DFT results

formula & symmetry & case & theory & result & experiment \\
\hline
Sc$_2$AlC MAX phase & - & - & PBEsol & modulus of rigidity (G) 56 GPa; Young's modulus E 140 GPa & - \\
Ti$_4$ON$_3$ & R$\bar{3}$m, No. 166 & - & r2SCAN & compression modulus 272 GPa & - \\
zinc nitride & R$\bar{3}$m, No. 166 & - & r2SCAN & modulus of rigidity (G) 28 GPa; Young's modulus E 79 GPa & - \\
Li$_3$Ga$_3$As$_4$O$_{12}$ & P2$_1$2$_1$2, No. 18 & - & G0W0 with spin-orbit coupling & calculated VBM–CBM gap 6.4 eV & - \\
GeNb2Te2Se2 & P21/c & - & r2SCAN+rVV10 & enthalpy of formation -0.7 eV/atom & - \\
MoB$_2$O$_6$ & P222$_1$, No. 17 & - & r2SCAN & mass per unit volume 3.13 g cm⁻³; energy relative to the most stable decomposition products 40 meV/atom; cohesive energy per atom 6.19 eV/atom & - \\
YGe3 & P63/mcm & - & r2SCAN & modulus of rigidity (G) 30 GPa; Young's modulus E 75 GPa & - \\
Li3Ga5N6 & R3m & - & the study of doping limits (r2SCAN, against HSE06's band edges) & E$_F$ − E$_V$ at the p-type doping limit 1.74 eV; n-type doping limit (E$_{CBM}$ − E$_F$) 0.74 eV; lower of the n-type and p-type doping limits 0.74 eV & - \\
Mg31Zn8GeO40 & P4/m & - & r2SCAN & enthalpy of formation -2.6 eV/atom & - \\
Y$_2$Ge$_2$SCl & P4/nmm, No. 129 & - & r2SCAN+rVV10 & calculated VBM–CBM gap 0.0 eV & - \\
Sr$_2$Ga$_2$Se$_5$ & Pbca, No. 61 & - & r2SCAN+rVV10 & magnetic moment per atom 0.0 μ_B/atom & - \\
Sm3Au3Sb4 & I-43d & - & r2SCAN & volume 25 Å^3/atom & - \\
tantalum dioxychloride & Cmcm, No. 63 & - & HSE06 & calculated VBM–CBM gap 3.8 eV & - \\
Nb$_2$Mo$_2$O$_{11}$ & Imm2, No. 44 & - & r2SCAN+rVV10 & enthalpy of formation -2.5 eV/atom & - \\
CsWO$_3$F & P$\bar{1}$, No. 2 & - & DD-r2SCANH with spin-orbit coupling & DD-r²SCANH E$_g$(min. direct) − E$_g$(fundamental) 0.02 eV & - \\
Li$_{15}$MnO$_7$N & Pm, No. 6 & - & r2SCAN & largest local moment 3.70 μB; saturation magnetisation μ_0M_s 0.00 T; FM stabilisation energy against the most favourable competing order -8 meV per magnetic atom & - \\
In$_9$AlSb$_2$As$_8$ & P$\bar{4}$, No. 81 & - & r2SCAN+rVV10 & enthalpy of formation -0.3 eV/atom & - \\
NaLiSrZnAs$_2$ & P3m1, No. 156 & - & r2SCAN+rVV10 & enthalpy of formation -0.9 eV/atom & - \\
BaHgS$_2$(112) surface & I4/mcm, No. 140 & - & r2SCAN+rVV10 & E$_{surf}$ 0.4 J/m^2 & - \\
Y2MgGeO6 & Pmc21 & (110) surface & r2SCAN & electron affinity χ from a semilocal functional 2.95 eV; ionisation potential from a semi-local functional 6.22 eV & - \\
Cu$_{16}$ZnGa$_6$ZrB$_8$S$_{32}$ & C2, No. 5 & - & r2SCANh & enthalpy of formation -0.6 eV/atom & - \\
Ge$_{3}$Ni$_{3}$Sm & I4/mmm, No. 139 & - & r2SCAN & volume 15 Å^3/atom & volume = 14.84 Å³/atom (diffraction) \\
CsCl-type osmium monosilicide & - & - & r2SCAN & volume 13 Å^3/atom & OsSi (P213): volume = 13.22 Å³/atom (diffraction) \\
Cs$_2$CdO$_2$ & I4/mmm, No. 139 & - & HSE06 & calculated smallest direct gap 3.15 eV & - \\
Zn4Be2As3N9 & Cmc21 & - & HSE06 & calculated smallest direct gap 3.78 eV; bandgap calculated with spin–orbit coupling (SOC) 3.78 eV; mass per unit volume 5.54 g cm⁻³; energy relative to the most stable decomposition products 128 meV/atom & - \\
InHf3N2 & P63/mmc & - & r2SCAN & compression modulus 184 GPa & - \\
Ta$_2$Fe$_2$Ru$_3$ & I4/mmm, No. 139 & - & r2SCAN & magnetic moment per atom 1.1 μ_B/atom & - \\
Ta$_2$Co$_9$Ga & P$\bar{3}$m1, No. 164 & - & r2SCAN & mass per unit volume 11.35 g cm⁻³; cohesive energy per atom 5.13 eV/atom; density of states at the Fermi level 0.558 per eV per atom & - \\
Ti3Zn2O & P4132 & - & r2SCAN & volume 13 Å^3/atom & - \\
ordered Ga$_{0.25}$Al$_{0.75}$Sb & I$\bar{4}$2m, No. 121 & - & r2SCAN & modulus of rigidity (G) 33 GPa; Young's modulus E 83 GPa & - \\
CaY2HfTe6 & C2/m & - & r2SCAN+rVV10 & modulus of rigidity (G) 14 GPa; Young's modulus E 35 GPa & - \\
Pb$_3$O$_2$(OH)$_2$·H$_2$O & P4$_2$/nmc, No. 137 & - & vdW-DF-cx & mass per unit volume 5.95 g cm⁻³; energy relative to the most stable decomposition products 11 meV/atom & - \\